DFT results

trigonal InGa3P3Sb (P3m1, #156), (11-20) in-plane biaxial strain of +1.6%, no out-of-plane cell relaxation by DFT-r2SCAN (remark: without LO-TO splitting) => highest phonon wavenumber at q = 0 (without LO–TO splitting) 348 cm^-1
chalcopyrite copper aluminum disulfide (I-42d, #122), +3% strain applied along the [001] axis by r2SCAN+D3(BJ) (remark: without LO-TO splitting) => highest phonon wavenumber at q = 0 (without LO–TO splitting) 451 cm^-1; vs measured: unstrained CuAlS2 (I-42d): highest zone-centre phonon 446 cm⁻¹ (single crystal, 300 K, Raman scattering)
orthorhombic AgHg2BSe2S2 (Pmn21, #31) by DFT-r2SCAN (remark: without LO-TO splitting) => highest phonon wavenumber at q = 0 (without LO–TO splitting) 648 cm^-1
tetragonal MoCu2 (I4/mmm, #139) by BEEF-vdW (remark: without LO-TO splitting) => highest phonon wavenumber at q = 0 (without LO–TO splitting) 214 cm^-1
monoclinic ZnHg4SSeTe3 (Cm, #8) by DFT-PBEsol (remark: without LO-TO splitting) => highest phonon wavenumber at q = 0 (without LO–TO splitting) 236 cm^-1
Hf2TiSiO8 (Cmm2) by DFT-PBEsol (remark: without LO-TO splitting) => highest phonon wavenumber at q = 0 (without LO–TO splitting) 824 cm^-1
rhombohedral RbCd4P2As (R-3m, #166), +0.5% equibiaxial strain in (0001) by DFT-r2SCAN (remark: without LO-TO splitting) => highest phonon wavenumber at q = 0 (without LO–TO splitting) 273 cm^-1
tetragonal Pt8Co2ZnHg (I4/mmm, #139) by MACE-MPA-0 (machine-learned potential) (remark: without LO-TO splitting) => highest phonon wavenumber at q = 0 (without LO–TO splitting) 207 cm^-1
tetragonal lutetium niobate (LuNbO4) (I41/amd, #141), at 6 GPa by DFT-PBEsol (remark: without LO-TO splitting) => highest phonon wavenumber at q = 0 (without LO–TO splitting) 938 cm^-1
AuAgIn (F-43m) by PET-OMat-S (machine-learned potential) (remark: without LO-TO splitting) => highest phonon wavenumber at q = 0 (without LO–TO splitting) 123 cm^-1
monoclinic BaPb2SnTe4 (P2/m, #10) by DFT-r2SCAN (remark: without LO-TO splitting) => highest phonon wavenumber at q = 0 (without LO–TO splitting) 116 cm^-1
cubic trimanganese silicide (Mn3Si) (Fm-3m, #225), -3.6% [001] uniaxial strain, lateral dimensions fixed by DFT-r2SCAN (remark: doubtful; without LO-TO splitting) => highest phonon wavenumber at q = 0 (without LO–TO splitting) 407 cm^-1
tetragonal CaOs2Al3 (P4/mmm, #123) by DFT-r2SCAN (remark: without LO-TO splitting) => highest phonon wavenumber at q = 0 (without LO–TO splitting) 377 cm^-1
rhombohedral CdPbSSe (R3m, #160) by DFT-PBEsol (remark: without LO-TO splitting) => highest phonon wavenumber at q = 0 (without LO–TO splitting) 227 cm^-1
cubic zirconia (Fm-3m, #225) by DFT-HSE06 (remark: without LO-TO splitting) => highest phonon wavenumber at q = 0 (without LO–TO splitting) 580 cm^-1; vs measured: ZrO2 (monoclinic, P21/c): highest zone-centre phonon 757 cm⁻¹ (highest Raman-active mode, Raman spectroscopy)
orthorhombic TiNiGe (Pnma, #62), (001) in-plane biaxial strain of +1.5%, no out-of-plane cell relaxation by PET-OMat-S+D3(BJ) (machine-learned potential) (remark: without LO-TO splitting) => highest phonon wavenumber at q = 0 (without LO–TO splitting) 307 cm^-1
monoclinic KRbLaSbSe4 (P2/m, #10) by DFT-r2SCAN (remark: without LO-TO splitting) => highest phonon wavenumber at q = 0 (without LO–TO splitting) 176 cm^-1
rhombohedral In6WO12 (R-3, #148), +1.5% equibiaxial strain in (0001) by DFT-PBEsol (remark: without LO-TO splitting) => highest phonon wavenumber at q = 0 (without LO–TO splitting) 797 cm^-1
MnPd7 (Fm-3m), on the lattice of MnFe7 by DFT-r2SCAN (remark: without LO-TO splitting) => highest phonon wavenumber at q = 0 (without LO–TO splitting) 341 cm^-1
MgGa2Te4 (P-42m) by DFT-PBEsol (remark: without LO-TO splitting) => highest phonon wavenumber at q = 0 (without LO–TO splitting) 273 cm^-1
rhombohedral In3Al2P2As3 (R3m, #160), -0.5% equibiaxial strain in (0001) by DFT-HSE06 (remark: without LO-TO splitting) => highest phonon wavenumber at q = 0 (without LO–TO splitting) 439 cm^-1
tetragonal CdHg2Zn2Se5 (I-4m2, #119) by DFT-HSE06 (remark: without LO-TO splitting) => highest phonon wavenumber at q = 0 (without LO–TO splitting) 216 cm^-1
SrZnAgSn2 (I-4m2) by DFT-PBEsol (remark: without LO-TO splitting) => highest phonon wavenumber at q = 0 (without LO–TO splitting) 179 cm^-1
CuNiZn2 (P4/mmm) by DFT-r2SCAN (remark: without LO-TO splitting) => highest phonon wavenumber at q = 0 (without LO–TO splitting) 247 cm^-1
trigonal CaPbWO6 (P312, #149) by DFT-r2SCAN (remark: without LO-TO splitting) => highest phonon wavenumber at q = 0 (without LO–TO splitting) 768 cm^-1
rhombohedral In3Ga2AsSb4 (R3m, #160) by DFT-r2SCAN (remark: without LO-TO splitting) => highest phonon wavenumber at q = 0 (without LO–TO splitting) 241 cm^-1
trigonal In2GaAlP4 (P3m1, #156) by DFT-PBEsol (remark: without LO-TO splitting) => highest phonon wavenumber at q = 0 (without LO–TO splitting) 427 cm^-1
tetragonal AgCu2InSe4 (I-42m, #121) by DFT-PBEsol (remark: without LO-TO splitting) => highest phonon wavenumber at q = 0 (without LO–TO splitting) 218 cm^-1
tetragonal MoIr (P4/mmm, #123) by DFT-HSE06 (remark: without LO-TO splitting) => highest phonon wavenumber at q = 0 (without LO–TO splitting) 165 cm^-1
cubic LiAl2 (Fm-3m, #225) by DFT-r2SCAN (remark: without LO-TO splitting) => highest phonon wavenumber at q = 0 (without LO–TO splitting) 486 cm^-1
cubic perovskite calcium zirconate by DFT-HSE06 (remark: without LO-TO splitting) => highest phonon wavenumber at q = 0 (without LO–TO splitting) 608 cm^-1
Ti3TaRu4 (P4/mmm) by PET-OMat-S (machine-learned potential) (remark: without LO-TO splitting) => highest phonon wavenumber at q = 0 (without LO–TO splitting) 340 cm^-1